Calculated properties

SCAN gives a (110)-oriented film of AlAu2 (thickness ≈ 9 Å) a work function of 4.89 eV.

DFT (PBEsol) predicts that the (10-10) surface of L11 NiCu (space group R-3m) (4.3 Å film) has a work function of 4.96 eV.

DFT (PBE) predicts that a neutral P antisite on the Te site in a sheet of FePTe3 (cell size N_atoms = 30) has a work function of 4.43 eV.

DFT-LDA predicts that a (010)-oriented film of NbTiO4 (t_film ≈ 10 Å, surface ∥ parent {110}_tet, Se replacing the outermost O) has a work function of 4.77 eV.

vdW-DF2 gives a 2D form of hexagonal TiSSe (space group P63mc) (5-layer slab) a work function of 5.62 eV.

DFT (PBEsol) gives the (001) monoclinic FeAs4 surface (space group C2/c) (slab thickness = 8.9 Å) (remark: doubtful) a work function of 4.87 eV.

DFT (PBE) gives the (001) surface of γ-TiCu (space group P4/nmm) (11.8 Å film) a work function of 4.14 eV.

DFT (PBE) predicts that the (001) tetragonal tungsten disilicide surface (space group I4/mmm) (slab thickness = 3.9 Å) has a work function of 4.47 eV. Experimentally, WSi2 (I4/mmm) has a work function of 4.62 eV.

r2SCAN meta-GGA gives the (100) tetragonal ZnNiCaP2 surface (space group I-4m2) (slab thickness = 5.8 Å) a work function of 4.19 eV.

DFT (PBE) gives the (001) monoclinic Ru2GeSi surface (space group P21) (slab thickness = 4.8 Å) a work function of 4.64 eV.

DFT-LDA predicts that the (100) surface of NbMo2 (space group Fmmm) (4.8 Å film) has a work function of 4.19 eV.

RPBE gives the (001) cubic tantalum carbide surface (slab thickness = 4.5 Å) a work function of 3.08 eV. In experiments on it, the work function is 4.3 eV ((001) face, experiment quoted from Aizawa).

DFT (PBEsol) gives a (010)-oriented film of titanium monosilicide (TiSi) (approximately 8 Å thick, with Ta on the outermost Ti sites) a work function of 4.04 eV.

optB88-vdW gives the (010) orthorhombic NbZr2CN2 surface (space group Imm2) (slab thickness = 6.8 Å) a work function of 3.18 eV.

DFT (PBE) gives the (110) orthorhombic NiCoRu2 surface (space group Pmmm) (slab thickness = 4.2 Å) a work function of 5.10 eV.

DFT (PBE) gives the (110) tetragonal TaNbC2 surface (space group P4/mmm) (slab thickness = 8.9 Å) a work function of 3.62 eV.

DFT (PBE) gives the (001) surface plane of molybdenum (Mo) (slab thickness = 7.8 Å) a work function of 4.00 eV. In experiments on the (001) surface of Mo (Im-3m), the work function is 4.5 eV (single crystal, (001) face, thermionic emission).

PBE+rVV10L gives the (001) tetragonal ZrHf2CN2 surface (space group I4/mmm) (slab thickness = 20.8 Å) a work function of 2.59 eV.

DFT (PBEsol) gives the (110) surface of HfTiN2 (space group P4/mmm) (4.4 Å film) a work function of 2.69 eV.

PBE+D3 predicts that the (11-20) surface of CdAg (space group P-6m2) (9.0 Å film) has a work function of 4.02 eV.

DFT-LDA predicts that the (101) tetragonal Pb2Pd surface (space group I4/mcm) (slab thickness = 6.7 Å) has a work function of 4.08 eV.

vdW-DF gives the (100) monoclinic Ni6Co surface (space group C2/m) (slab thickness = 14.9 Å) a work function of 4.29 eV.

BLYP predicts that the (101) surface of Mn2B (space group I4/mcm) (4.8 Å film) (remark: doubtful) has a work function of 4.01 eV.

vdW-DF-cx gives a (010) film of NbMn (about 11 Å thick ({110} on the underlying cubic axes)) a work function of 4.22 eV.